With DFT-r2SCAN, we obtain for Cd₄Mg₂Se₂S₃Te [No. 8] (+3.6% shear strain between [100] and [010]) an electron effective mass of 0.16 m_e.

With PET-MAD-S 1.6 (machine-learned potential), we obtain for AgCuS [Cmcm] an atomic volume of 18.1 Å^3/atom. Measurements on it find a volume of 18.00 Å³/atom (diffraction).

With HSE12, we obtain for ZrNbGe [P4/nmm] a theoretical band gap E_g of 0.00 eV.

With GW (G₀W₀@HSE06), we obtain for Al8N2AsP3Sb2 [C2] (on the lattice of Ga8N2AsP3Sb2) a theoretical direct gap E_g,dir of 1.872 eV and a median energy of optical transitions of 5.291 eV.

With DFT-r2SCAN, we obtain for AlGa₃Pt₄Sr₂ [No. 115] (+2% uniaxial strain along [001]) an atomic volume of 19.6 Å^3/atom.

With HSE12s, we obtain for CoIr₄Hf₅ [No. 123] (remark: not the ground state) an electronic density of states near the Fermi level (within about 0.2 eV) of 0.485 states/eV per atom, a spin polarization ratio near the Fermi energy of 4.06 % and a maximum local spin moment of 1.988 Bohr magnetons.

Calculations on Cd₄MgSSe₄ [No. 160] (on the lattice of MgZn4SSe4) with DFT-PBEsol yield a theoretical band gap E_g of 1.06 eV.

Calculations on Hf4CO [I41md] with DFT-PBEsol yield a heat of formation of -1.25 eV atom⁻¹.

With DFT-PBEsol, we obtain for Ga₂Ir₂Fe₂TiZr [No. 23] a theoretical band gap E_g of 0.00 eV.

Calculations on MoO₃ [No. 63] (+1.6% biaxial strain in the (100) plane) with DFT (LDA) yield an atomic volume of 12.2 Å^3/atom. In the lab, unstrained MoO3 (Pnma) shows a volume of 12.68 Å³/atom (diffraction).

With HSE06+D3, we obtain for CSe₂ [No. 136] (at 3 GPa) a volume strain ε_V of -30.62 %.

With DFT (LDA), we obtain for an atomically thin sheet of Sn₂SeTe a theoretical direct gap E_g,dir of 0.482 eV.

Calculations on Zn₁₃Ni [No. 12] with DFT-PBEsol yield a mean distance d_avg of the 12 nearest atoms from the Ni site of 2.550 angstrom.

Calculations on CoFeRu₄Sc₆ [No. 123] (+3% uniaxial strain along [100]) with DFT-PBEsol (remark: doubtful) yield an elastic strain energy of 7.556 meV per atom.

With revPBE0, we obtain for LaBaS₂F [No. 129] a theoretical band gap E_g of 2.10 eV.

Calculations on Hg₃SnS₄ [No. 215] (+2% biaxial strain in the (001) plane) with r²SCAN+SOC yield an atomic volume of 27.7 Å^3/atom.